Formula & Symmetry & Case & Functional & Remark & Result & observed \\
\hline
CaZn2Al2 & Cmme & Si substituting for Al (5-fold site), 1 in 12 & HISS & - & density of electronic states g(E) within roughly 0.4 eV on either side of the Fermi level 0.268 states/eV per atom & - \\
RbMoPO5Cl & P4/nmm & (100) surface, 6.5 Å film & HSE06 & - & VBM depth below vacuum 6.1 eV & - \\
Co3Cu & - & (11-20) film, about 7 Å thick ({110} on the underlying cubic axes), with Ag for the outermost Cu & HSE06 & - & net spin moment 1.5 μB per atom & - \\
Fe4ZnGa & C2/m & (010) surface, 8.1 Å film & HSE06 & - & density of electronic states g(E) within roughly 0.2 eV on either side of the Fermi level 0.262 states/eV per atom; spin polarization ratio near the Fermi energy -4.99 %; maximum atom-resolved spin moment 3.114 Bohr magnetons & - \\
CaLa2SnN & P2/m & P substituting for N, 1 in 6 & r2SCAN & - & density of electronic states g(E) within roughly 0.4 eV on either side of the Fermi level 0.488 states/eV per atom & - \\
BaTa$_2$Se$_2$S$_4$ & Cm, no. 8 & - & optB88-vdW & - & hole effective mass m$_h$* harmonically averaged over directions 0.508 m0 & - \\
ZnMn$_3$O$_7$ & R$\bar{3}$, no. 148 & point defect $\mathrm{Li_{Zn}}$, sublattice concentration 1/4 & r²SCAN+rVV10 & not the ground state & total magnetic moment per cell 35 Bohr magnetons; maximum atom-resolved spin moment 2.637 Bohr magnetons & - \\
Cs5AuAsP & R3m & - & PBEsol & - & m$_e$* 0.42 m0 & - \\
Sr$_3$ZrFe$_2$O$_9$ & P$\bar{3}$m1, no. 164 & point defect $\mathrm{Rh_{Fe}}$, sublattice concentration 1/6 & PBEsol & - & density of electronic states g(E) within roughly 0.4 eV on either side of the Fermi level 0.282 states/eV per atom; spin polarization ratio near the Fermi energy -26.15 %; total magnetic moment per cell 14.98 Bohr magnetons; maximum atom-resolved spin moment 2.858 Bohr magnetons & - \\
Zn$_2$Ga & I4/mmm, no. 139 & neutral point defect $\mathrm{Zn_{Ga}}$, 27 atoms per supercell & r2SCAN & - & mean radial shift ⟨Δr⟩ of the defect's first neighbours (negative if inward) -0.001 angstrom; max. displacement of host atoms 0.068 angstrom & - \\
TaAu$_2$Cu & P4/mmm, no. 123 & neutral point defect $\mathrm{Ta_{Cu}}$, 32-atom supercell, referenced to the pure elements & PBEsol & - & E$_f$ 1.1 eV & - \\
In$_3$Ga$_2$AsSb$_4$(1 0 0) surface & Imm2, no. 44 & thickness t = 4.4 Å & r2SCAN & - & computed E$_g$^dir 1.045 eV & - \\
BaScTe$_3$(0 0 1) surface & C2/m, no. 12 & thickness t = 8.1 Å & PBEsol & - & mean NN distance 2.839 angstrom; vertical distance between the film's topmost and bottommost nuclei 6.979 angstrom; closest atom–atom distance 2.660 angstrom & - \\
Fe$_2$Co$_3$Ge & P$\bar{3}$m1, no. 164 & neutral point defect $\mathrm{V_{Co}}$ (next to 5 Fe and 3 Ge), 36 atoms per supercell & r²SCAN+rVV10 & - & total magnetic moment per cell 62.97 Bohr magnetons; maximum atom-resolved spin moment 3.175 Bohr magnetons & - \\
hexagonal BTO & P6$_3$/mmc, no. 194 & - & TASK & - & computed widest gap in the density of states around E$_F$ 2.697 eV; computed occupied-unoccupied gap 2.697 eV & BaTiO3 (tetragonal perovskite): band gap 3.2 eV (approximate value) \\
InAl$_4$As$_3$Sb$_2$ & Cm, no. 8 & neutral point defect $\mathrm{In_{As}}$ (site 2 of 3), 30 atoms per supercell & r2SCAN & - & mean radial shift ⟨Δr⟩ of the defect's first neighbours (negative if inward) 0.147 angstrom; max. displacement of host atoms 0.229 angstrom & - \\
Ni$_5$Ge$_3$ & P6$_3$/mcm, no. 193 & - & r2SCAN & - & a-axis length 6.850 angstrom; unit-cell parameter c 4.833 angstrom & - \\
SrPbTeO6 & P312 & neutral Pb interstitial, 27-atom cell, from the pure elements & PBEsol & - & E$_f$ 0.5 eV & - \\
BeGeAs2 & I-42d & (110) surface, 3.8 Å film & TASK & - & VBM depth below vacuum 5.6 eV & - \\
In3GaTe2Se2 & Cm & - & r²SCAN+D3(BJ) & doubtful: the gap is so narrow that the bands may be inverted & hole effective mass m$_h$* harmonically averaged over directions 0.258 m0 & - \\
L10 CoPt & P4/mmm, no. 123 & point defect $\mathrm{Au_{Co}}$, sublattice concentration 1/16 & N12 & - & density of electronic states g(E) within roughly 0.4 eV on either side of the Fermi level 1.246 states/eV per atom; spin polarization ratio near the Fermi energy -59.49 %; total magnetic moment per cell 32.77 Bohr magnetons; maximum atom-resolved spin moment 1.815 Bohr magnetons & - \\
Zr$_4$GaC$_2$P & P$\bar{6}$m2, no. 187 & - & LDA & - & density of electronic states g(E) within roughly 0.4 eV on either side of the Fermi level 0.435 states/eV per atom & - \\
alpha-NbPt$_3$ & - & - & r2SCAN & - & a-axis length 4.593 angstrom; lattice parameter b 5.566 angstrom; unit-cell parameter c 4.894 angstrom & a = 4.564, b = 5.534 Å (cell quoted from ICSD 645212, on the paper's own axes) \\
Mg$_{14}$CuBi & P$\bar{6}$m2, no. 187 & - & r2SCAN & - & a-axis length 6.310 angstrom; unit-cell parameter c 10.19 angstrom & - \\
Ag5Cu4 & Fmm2 & - & PET-OMat-S (machine-learned potential) & without LO-TO splitting & ω$_{max}$(Γ) 186 1/cm & - \\
rock-salt lead(II) selenide & - & point defect $\mathrm{Ru_{Pb}}$, sublattice concentration 1/16 & DSH & - & computed occupied-unoccupied gap 0.394 eV & - \\
InAl$_5$N$_5$P & Cm, no. 8 & neutral point defect $\mathrm{V_{N}}$ (site 3 of 5), 36-atom supercell, referenced to the pure elements & PET-MAD-S 1.6+D3(BJ) (machine-learned potential) & - & E$_f$ 4.3 eV & - \\
Pt$_4$Ni$_3$PdAu$_4$Ga$_4$ & I4mm, no. 107 & - & r²SCAN+rVV10 & doubtful: it includes the strain energy of another functional's geometry & mixing energy relative to PtPdAuGa and PtNiAuGa in the P4mm structure 11.81 meV/atom & - \\
rosiaite-type manganese antimonate & - & - & r2SCAN & - & computed widest gap in the density of states around E$_F$ 0.965 eV; computed occupied-unoccupied gap 0.965 eV & MnSb2O6 (P321): band gap 1.78 eV (nanostructure, photoacoustic spectroscopy) \\
YScCSe & R3m, no. 160 & - & PBEsol & - & computed bandgap energy 0.0 eV & - \\
CoPd$_2$(1 0 0) surface & C2/m, no. 12 & thickness t = 9.7 Å & HISS & doubtful: the cells may be in different spin or electronic states, so their differences needn't come from the stated change & net spin moment 1.0 μB per atom & - \\
KAl$_2$NbO$_6$ & C2/c, no. 15 & - & PBEsol & - & m$_e$* 0.71 m0 & - \\